Calculated properties

formula & symmetry & case & lab value & functional & remark & result \\
\hline
Sr6SnPbO2 & No. 123 & P4/mmm-ordered, unlike-pair fraction 67% & - & PET-MAD-S 1.6 (machine-learned potential) & - & atomic volume 27.5 Å3/atom \\
wurtzite CdS & P63mc & +1.2% uniaxial strain along [0001] & unstrained CdS (P63mc): band gap 2.4 eV (295 K) & HSE06@PBE & - & calculated band gap Eg 2.09 eV \\
Fe & Fm-3m & +3% biaxial strain in the (110) plane & unstrained Fe (Fm-3m): volume 11.58 Å³/atom (diffraction) & MEAM (force field) & - & atomic volume 12.0 Å3/atom \\
WTe2 & - & ultrathin sheet, uniaxial strain of +3% in the sheet plane, transverse to the shortest primitive vector & - & optB86b-vdW & - & electronic density of states near the Fermi level (within about 0.2 eV) 0.229 states/eV per atom \\
B2 CoAl & No. 221 & biaxial ε∥ = -1%, (001) plane & - & CHGNet 0.3.0 (machine-learned potential) & - & atomic volume 11.5 Å3/atom \\
Sb2S3 & No. 166 & - & - & SevenNet-l3i5+D3(BJ) (machine-learned potential) & - & G_Hill 21.56 GPa; VRH Young's modulus 56.57 GPa; elastic modulus C11 89.73 GPa; elastic modulus C12 39.76 GPa; elastic modulus C13 38.18 GPa; elastic modulus C33 55.05 GPa \\
1T-NbTe2 & No. 164 & biaxial ε∥ = +3%, (0001) plane & unstrained NbTe2 (C2/m): volume 26.20 Å³/atom (diffraction) & PBE+D3(BJ) & - & atomic volume 26.1 Å3/atom \\
C54 TiSi2 & Fddd & +1% uniaxial strain along [010] & - & DFT (LDA) & - & electronic density of states near the Fermi level (within about 0.2 eV) 0.370 states/eV per atom; strain energy 1.365 meV atom⁻¹; uniaxial tensile stress (negative in compression) 3.227 GPa \\
CeTiO2S & P4/mmm & - & - & MACE-MPA-0 (machine-learned potential) & - & bulk elastic modulus 155 GPa \\
Sb2Te3 & - & ultrathin sheet, +3% equibiaxial in-plane strain & - & PBEsol+D3(BJ) & - & conduction band minimum below the vacuum level 4.79 eV \\
HgZnSe2 & No. 156 & shear strain of +4.5% between the [11-20] and [1-100] directions & - & Stillinger-Weber (force field) & - & frequency of the lowest Γ-point optical mode (negative values denote imaginary frequencies) 55.56 cm⁻¹ \\
AlGaN2 & No. 156 & -1% [1-100] uniaxial strain & - & DFT (PBE) & - & total (electronic + ionic) dielectric constant 9.6 \\
TiCSi2O8 & No. 143 & - & - & MACE-MPA-0+D3(BJ) (machine-learned potential) & - & ΔEf -2.50 eV atom⁻¹ \\
AgAlAs2P2 & C2 & - & - & DFT (PBEsol) & without LO-TO splitting & ω_max(Γ) 394 cm⁻¹ \\
BaSrLaRuO6 & No. 146 & (0001) plane strained biaxially by -4.5%, remaining dimensions unchanged & - & DFT (PBE) & - & maximum atom-resolved spin moment 1.490 Bohr magnetons; strain energy 64.22 meV atom⁻¹; average in-plane normal stress (+ tensile, − compressive) -15.88 GPa \\
Tl2SnCl6 & Fm-3m & - & - & PW91 & - & calculated band gap Eg 2.43 eV \\
Na5NF2 & P4/mmm & at 12 GPa & - & DFT (LDA) & doubtful & electronic density of states near the Fermi level (within about 0.2 eV) 0.051 states/eV per atom \\
K2HfF6 & No. 15 & - & a = 6.592, b = 11.485, c = 6.91 Å (diffraction, on the paper's own axes), density 4.76 g/cm³ & DFT (PBEsol) & - & a-axis length 6.516 Å; unit-cell parameter b 11.40 Å; cell parameter along the c axis 6.845 Å; crystallographic density Dx 4.843 g/cm^3; mean NN distance 2.198 Å; conventional unit cell angle β 90.43 deg \\
Si3Ge3N8 & Pm & +4.5% shear strain between [100] and [010] & - & DFT (PBE) & - & strain energy 5.630 meV atom⁻¹; shear stress 3.447 GPa \\
Al3As2Sb & I-4m2 & - & - & PET-OMAD-S (machine-learned potential) & - & frequency of the lowest Γ-point optical mode (negative values denote imaginary frequencies) 69.46 cm⁻¹ \\
SnSiC2 & No. 187 & - & - & DFT (LDA) & - & frequency of the lowest Γ-point optical mode (negative values denote imaginary frequencies) -163.5 cm⁻¹ \\
SnO2 & No. 137 & - & SnO2 (P42/mnm): band gap 3.6 eV (bulk) & GW (G₀W₀@PBE) & - & calculated band gap Eg 1.80 eV \\
CdZnS2 & Cm & +5.4% shear strain between [100] and [010] & - & DFT (PBEsol) & - & mean NN distance 2.372 Å; d_min(Zn–first shell) 2.308 Å; longest Zn–neighbour distance in the first coordination sphere 2.383 Å \\
TaCrN2 & No. 164 & - & - & DFT (LDA) & doubtful: it includes the strain energy of another functional's geometry & ΔEf -1.00 eV atom⁻¹ \\
BaSrTi2O6 & No. 123 & +1.5% [001] uniaxial strain & - & rigid-ion Morse (force field) & - & frequency of the lowest Γ-point optical mode (negative values denote imaginary frequencies) 116.5 cm⁻¹ \\
YScO3 & No. 156 & - & - & DFT (PBEsol) & - & me* 0.95 m_0 \\
Al4PAs3 & No. 25 & biaxial ε∥ = -1.6%, (001) plane & - & PBEsol+D3(BJ) & - & strain energy 4.007 meV atom⁻¹; average in-plane normal stress (+ tensile, − compressive) -1.883 GPa \\
Hf2Y & R-3m & - & - & PET-MAD-S 1.6 (machine-learned potential) & without LO-TO splitting & ω_max(Γ) 135 cm⁻¹ \\
Y2O2Se & No. 164 & -1% [0001] uniaxial strain & - & DFT (PBE) & - & total (electronic + ionic) dielectric constant 14.6 \\
BaSrRuO4 & No. 107 & - & - & DFT (PBEsol) & - & electronic density of states near the Fermi level (within about 0.2 eV) 0.498 states/eV per atom; spin polarisation of the electronic states near the Fermi level 11.05 % \\
TiReS4 & No. 187 & external pressure of 6 GPa & - & MS2 & - & electronic density of states near the Fermi level (within about 0.2 eV) 0.765 states/eV per atom \\
MgGeN2 & No. 160 & - & - & WC & - & bulk elastic modulus 128 GPa \\